Simulation summary

AlNi₂Hf₂(100) surface (P4/mbm), 10.5 Å film by DFT-PBE => mean distance to the closest neighbouring atom 2.567 Å, film thickness t from the outermost nuclear positions 9.011 Å, separation of the closest pair of atoms 2.495 Å
alpha-Ta₂C(11-20) surface, 7.7 Å film by MACE-MPA-0 (machine-learned potential) => E_surf 3.07 J/m²
wolframite-type NbScO₄(001) surface (P2/c), 5.1 Å film by DFT-PBEsol => calculated band gap 2.83 eV; vs experiment: bulk NbScO4 (monoclinic wolframite-type, P2/c): band gap = 4.8 eV (powder, UV-vis diffuse reflectance)
GeSi3O8 (P2/m), neutral O interstitial, 48-atom cell, from the pure elements by DFT (LDA) (remark: doubtful: it includes the strain energy of another functional's geometry) => energy of formation 3.21 eV
C (R-3m), v_C⁰ defect (site 1 of 2), 36-atom cell by DFT (LDA) (remark: doubtful: the moment doesn't fit the electron count, so bands are partly filled on this k-mesh) => total magnetic moment per cell 1.295 Bohr magnetons, max. atomic spin moment ms 0.314 Bohr magnetons
GaNb₂C MAX phase (P6₃/mmc) by DFT-PBE => N(E) within ~0.4 eV of EF 0.419 states/eV per atom
Ga₂La(10-11) surface (P6/mmm), 5.7 Å film by DFT (LDA) => calculated band gap 0.00 eV; vs experiment: bulk Ga2La (P6/mmm): band gap = 0 eV (a metal, no gap)
rock-salt InN (Fm-3m) by PBE+D3 (remark: doubtful) => N(E) within ~0.2 eV of EF 0.017 states/eV per atom
TiTaCN (P4/mmm) by DFT-PBEsol => N(E) within ~0.4 eV of EF 0.361 states/eV per atom
TiVO4 (Cmmm), (010) surface, 9.8 Å film by PET-OMat-S (machine-learned potential) => E_surf 0.58 J/m²
SnHfS₄ (P2/m), 2D slab, 2 layers by PBE+D3(BJ) => electron affinity 6.28 eV
LiPd₂Mn (Fm-3m), Mn_Pd⁰ defect, 32-atom cell, from the pure elements by DFT-PBEsol => energy of formation 2.13 eV
cinnabar-type HgTe(10-10) surface, 15.1 Å film by DFT (LDA) => valence band maximum below the vacuum level 5.42 eV; vs experiment: HgTe (F-43m): ionisation energy = 5.5 eV (photoelectric threshold)
Si(110) surface, 17.4 Å film, hydrogen-capped by DFT-PBE => electron affinity 3.79 eV
HfTe₂ (P-3m1), 2D slab, 1 layer by DFT-r2SCAN => vacuum work function 4.76 eV
Si₂CGe (R3m) by MACE-MPA-0 (machine-learned potential) => atomic volume 14.8 Å³/atom
ordered TiTa₀.₅Nb₀.₅Ru₂ (P4/mmm), Bi_Ta defect, 1 in 4 by DFT-PBE (remark: doubtful: it includes the strain energy of another functional's geometry) => substitution energy 1.92 eV
Na₃Cl₂I (P-3m1), Hᵢ⁰ defect, under +2.4% of biaxial strain in the (0001) plane (on the ordered crystal's own axes), 24-atom cell by DFT-PBE (remark: doubtful) => max. atomic spin moment ms 0.496 Bohr magnetons
L12 InLa₃, v_La⁰ defect, 32-atom cell, In-rich by DFT (LDA) (remark: doubtful: it includes the strain energy of another functional's geometry) => energy of formation 1.36 eV
NiAgCu2 (P3m1) by DFT (LDA) => N(E) within ~0.4 eV of EF 0.691 states/eV per atom
Fe(111) surface (Fm-3m), 3.9 Å film by PW91 => vacuum work function 3.93 eV; vs experiment: Fe (bcc, Im-3m): work function = 4.81 eV (single crystal, (111) face, photoemission)
TaGe2, (0001) film, about 11 Å thick, with As for the outermost Ge by DFT-PBEsol => mean distance to the closest neighbouring atom 2.638 Å, out-of-plane distance between the outermost atoms 9.333 Å, distance from a substituent to the closest unsubstituted atom of the slab 2.749 Å
V2PAsS6 (Cm), sheet, 1 layer by PBE+D3(BJ) => net magnetic moment μ 0.40 μB per atom
L12 Sn₃La(111) surface (Pm-3m), 11.1 Å film by DFT-PBE => mean distance to the closest neighbouring atom 3.270 Å, film thickness t from the outermost nuclear positions 8.337 Å, separation of the closest pair of atoms 3.259 Å
rock-salt BaSe(001) surface, 16.7 Å film by DFT-r2SCAN => valence band maximum below the vacuum level 4.45 eV; vs experiment: BaSe (cubic, Fm-3m): ionisation energy = 4.7 eV (298 K, photoelectric threshold)
Co₂Nb (R-3m), under +0.5% of biaxial strain in the (111) plane by DFT-PBE => N(E) within ~0.4 eV of EF 1.570 states/eV per atom
Sn2SiGe3 (Cm) by PET-OMat-S (machine-learned potential) => Debye temperature from elastic constants 288.3 K
TiTaSi₂ (Cmmm) by revPBE => N(E) within ~0.2 eV of EF 0.539 states/eV per atom
ordered PbS₀.₈₇₅Se₀.₁₂₅ (P2/m) by DFT-PBEsol => calculated energy separation between the highest filled and lowest empty states 0.164 eV
RuWAl(11-20) surface (P3m1), 4.2 Å film by DFT-PBE => mean distance to the closest neighbouring atom 2.548 Å, film thickness t from the outermost nuclear positions 2.781 Å, separation of the closest pair of atoms 2.438 Å
chalcopyrite CdGeAs₂(110) surface (I-42d), 4.3 Å film by PW91 => valence band maximum below the vacuum level 5.22 eV
ordered Zr₀.₅Ti₀.₅NI (Pmm2) by DFT-HSE06 => calculated band gap 1.26 eV